| Formula | Space group | System | experimental value | Theory | Remark | Result |
|---|---|---|---|---|---|---|
| tetragonal HfTiZn | P4/nmm, #129 | - | - | r2SCAN meta-GGA | - | density 9.003 g/cc; average nearest-neighbour interatomic distance 2.801 Å; a-axis length 3.434 Å; unit-cell parameter c 9.127 Å; ⟨d⟩ from the Zn site to its 14 NNs 3.050 Å |
| TiTa2Mo | F-43m | - | - | DFT-LDA | - | electronic density of states near the Fermi level (within about 0.2 eV) 1.403 states/eV per atom; mean magnitude of the group velocity on the Fermi surface 4.826 10⁵ m/s |
| BaAgSeF | P4/nmm | +3% uniaxial strain along [100] | - | GGA-PBEsol | without LO-TO splitting | top zone-centre optical mode 257 cm-1 |
| rhombohedral MgB2GeO6 | R-3, #148 | - | - | B1WC | - | calculated energy gap 6.23 eV |
| tetragonal Sc2RuCu2 | I4/mmm, #139 | - | - | HSE06 hybrid DFT | doubtful; without LO-TO splitting | top zone-centre optical mode 308 cm-1 |
| SnPbInI7 | Cm | - | - | TPSS | doubtful: it includes the strain energy of another functional's geometry | formation energy per atom -0.63 eV per atom |
| orthorhombic lutetium oxyfluoride | Pnma, #62 | - | - | GGA-PBEsol | without LO-TO splitting | top zone-centre optical mode 603 cm-1 |
| orthorhombic MgTaPt2 | Pmm2, #25 | - | - | r2SCAN meta-GGA | - | calculated energy gap 0.00 eV |
| rhombohedral Rb4SeTe | R-3m, #166 | biaxially strained by -3.6% in the (11-20) plane, cell otherwise fixed | - | r2SCAN meta-GGA | - | frequency of the lowest Γ-point optical mode (negative values denote imaginary frequencies) 31.17 cm-1; average ε_∞ 3.212; polarization-averaged long-wavelength refractive index 1.792 |
| tetragonal Cd3SnSe4 | I-42m, #121 | ε_[100] = +1%, uniaxial | - | DFT-LDA | - | strain energy 0.139 meV/atom; uniaxial stress (tension positive) 0.155 GPa |
| trigonal In2AlNSb2 | P3m1, #156 | - | - | HSEsol | - | electronic density of states near the Fermi level (within about 0.2 eV) 0.113 states/eV per atom |
| trigonal Cu2Al3 | P-3m1, #164 | - | - | TASK | - | electronic density of states near the Fermi level (within about 0.2 eV) 0.182 states/eV per atom |
| trigonal indium(I) selenide | P-3m1, #164 | biaxially strained by -1.5% in the (11-20) plane, cell otherwise fixed | - | HSE06 hybrid DFT | - | calculated energy gap 0.00 eV |
| cubic ZrTiW4 | F-43m, #216 | - | - | GGA-PBEsol | - | electronic density of states near the Fermi level (within about 0.2 eV) 0.453 states/eV per atom; direction-averaged ω_p 4.646 eV; direction-averaged ρλ 14.59 10⁻¹⁶ Ω m² |
| RbPbSbBr6 | P312 | - | - | PET-MAD-S 1.6 (machine-learned potential) | - | elastic stiffness constant C44 5.79 GPa; highest Γ-point phonon frequency of the simulation cell 158.5 cm-1; Poisson's ratio (Voigt–Reuss–Hill average) 0.360; isotropic aggregate V_P 1.938 km/s; v_t (polycrystal) 0.906 km/s; θ_D from elastic constants 88.10 K |
| tetragonal Ga4AlN4As | I-4m2, #119 | at 5 GPa | - | HSE06 hybrid DFT | - | electronic density of states near the Fermi level (within about 0.2 eV) 0.049 states/eV per atom |
| trigonal Sn2GeSe3 | P3m1, #156 | - | - | SOGGA11 | doubtful: differences from other cells or methods may come from unequal k-meshes, smearings or other settings; without LO-TO splitting | top zone-centre optical mode 187 cm-1 |
| trigonal InGa7Se6S2 | P3m1, #156 | ε_[11-20] = +2%, uniaxial | - | r2SCAN+D3(BJ) | - | average Poisson strain -0.502 % |
| tetragonal SrCu2O2 | I41/amd, #141 | - | band gap = 3.2 eV (p-type) | mBJ | - | calculated energy gap 2.15 eV |
| tetragonal InAl2As3 | I-4m2, #119 | - | - | AK13 | - | calculated energy gap 2.19 eV |
| rhombohedral Ba2PdCuAl6 | R-3m, #166 | - | - | HSE06 hybrid DFT | - | electronic density of states near the Fermi level (within about 0.2 eV) 0.232 states/eV per atom |
| monoclinic titanium(IV) nitride | C2/m, #12 | with the lattice vectors of Hf3N4 | unstrained Ti3N4 (phase not stated): optical gap = 0.93 eV | LDA (VWN) | - | calculated energy gap 0.38 eV |
| tetragonal bismuth oxyselenide | I4/mmm, #139 | - | volume = 18.49 Å³/atom (diffraction) | r2SCAN meta-GGA | - | V/N 18.6 A^3/atom |
| TaMoRu3Ag3 | P-6m2 | on the lattice of TaMoRu3Pt3 | - | GGA-PBEsol | - | ρ(300 K) 70.3 μΩ-cm |